[r2SCAN] θ-CuGa2 in P4/mmm (remark: not checked against measurements): electron-phonon mass enhancement parameter λ = 0.376, λ_tr along the a axis = 0.410, λ_tr along the c axis = 0.349, logarithmically averaged phonon energy ħω_log = 13.9 meV
[PBEsol] Ga2InAu2 in P6_3/mmc (remark: not checked against measurements): electron-phonon mass enhancement parameter λ = 0.479, λ_tr along the a axis = 0.445, λ_tr along the c axis = 0.480, logarithmically averaged phonon energy ħω_log = 8.77 meV
[r2SCAN] full-Heusler Ga2IrLi (remark: not checked against measurements): electron-phonon mass enhancement parameter λ = 0.877, λ_tr = 0.867, logarithmically averaged phonon energy ħω_log = 8.90 meV; vs expt.: electron–phonon coupling constant = 0.57 (polycrystal, by McMillan's formula, inverted McMillan formula from Tc and the Debye temperature)
[RPBE] beta′-AgMg (remark: not checked against measurements): electron-phonon mass enhancement parameter λ = 0.244, λ_tr = 0.240, logarithmically averaged phonon energy ħω_log = 12.1 meV
[PBEsol] In2RhLi in Fm-3m (remark: not checked against measurements): electron-phonon mass enhancement parameter λ = 0.348, λ_tr = 0.358, logarithmically averaged phonon energy ħω_log = 11.6 meV
[r2SCAN] full-Heusler Ga2RhLi (remark: not checked against measurements): electron-phonon mass enhancement parameter λ = 0.783, λ_tr = 0.827, logarithmically averaged phonon energy ħω_log = 10.1 meV; vs expt.: electron–phonon coupling constant = 0.52 (polycrystal, by McMillan's formula, inverted McMillan formula from Tc and the Debye temperature)
[r2SCAN+SOC] Rh2As in Fm-3m (remark: not checked against measurements): electron-phonon mass enhancement parameter λ = 0.164, λ_tr = 0.163, logarithmically averaged phonon energy ħω_log = 16.8 meV
[PBEsol] L12 Al3Zr in Pm-3m (remark: not checked against measurements): electron-phonon mass enhancement parameter λ = 0.369, λ_tr = 0.396, logarithmically averaged phonon energy ħω_log = 24.1 meV